1. α-bismuth sesquioxide (P2_1/c): r²SCAN a-axis length 5.874 Å, unit-cell parameter b 8.218 Å, unit-cell angle β 112.86 degrees [experiment: a = 5.849, b = 8.164, c = 7.504 Å (alpha, monoclinic, 300 K, synchrotron powder XRD, on the paper's own axes)]
2. cryolite-type potassium hexafluoroyttrate (P2_1/c): HSE06+D3 a-axis length 6.252 Å, unit-cell parameter b 6.521 Å, unit-cell parameter c 10.767 Å, unit-cell angle β 124.27 degrees [experiment: a = 6.338, b = 6.543 Å (single crystal, single-crystal X-ray diffraction, on the paper's own axes)]